Computed values

With LDA, we obtain for ZrPtS$_2$Se$_2$ (P2/m) a calculated bandgap of 0.27 eV.
Calculations on CdCl2-type NiCl$_2$ (R$\bar{3}$m) with LDA yield an average volume per atom of 18.0 Å³/atom. As measured, it has a volume of 20.31 Å³/atom (diffraction).
Calculations on SrFe$_2$P$_2$ (I4/mmm) with SevenNet-0 (machine-learned potential) yield an average volume per atom of 16.6 Å³/atom.
With rSCAN, we obtain for ZrTiNbN3 (Imm2) a DOS within ~0.2 eV of E$_F$ of 0.390 states/eV per atom.
Calculations on Co$_3$Pt$_2$Cu$_3$ (P4mm) (biaxially strained by -3% in the (001) plane) with GGA-PBE yield a magnetic moment per atom of 0.70 μB per atom.
Calculations on TaRuCN (R3m) with AM05 yield a calculated bandgap of 0.21 eV.
With HSE06@PBE, we obtain for ordered Ga$_{0.5}$Al$_{0.5}$As (Cm) (Cm-type ordering) a calculated bandgap of 1.46 eV.
With PBE+D3(BJ), we obtain for ordered Hf$_{0.5}$Zr$_{0.5}$Se$_2$ (P$\bar{3}$m1) a cell length a of 3.727 Å, a lattice parameter c of 12.12 Å, a density ρ of 6.673 g/cm³, an average nearest-neighbor distance ⟨d$_{NN}$⟩ of 2.676 Å, a smallest first-neighbour distance of zirconium of 2.683 Å and a longest Zr–neighbour distance in the first coordination sphere of 2.683 Å.
Calculations on PbO (Pmn2$_1$) (biaxially strained by +1.5% in the (010) plane) with r2SCAN+rVV10 yield an average volume per atom of 19.1 Å³/atom. Experimentally, unstrained PbO (P4/nmm) has a volume of 19.64 Å³/atom (diffraction).
Calculations on Pt$_2$BeGe (Fm$\bar{3}$m) with r²SCAN yield a DOS within ~0.2 eV of E$_F$ of 0.446 states/eV per atom and a Fermi-surface average of v$_F$ of 6.935 10⁵ m/s.
Calculations on CoNiAl$_2$ (P4/mmm) (+2.4% biaxial strain parallel to (100), zero out-of-plane strain) with GGA-PBEsol yield an average nearest-neighbor distance ⟨d$_{NN}$⟩ of 2.495 Å, a smallest first-neighbour distance of cobalt of 2.487 Å and a longest Co–neighbour distance in the first coordination sphere of 2.487 Å.
Calculations on BaLa$_2$TiO$_6$ (R32) (at 2 GPa) with r²SCAN yield an average volume per atom of 17.3 Å³/atom.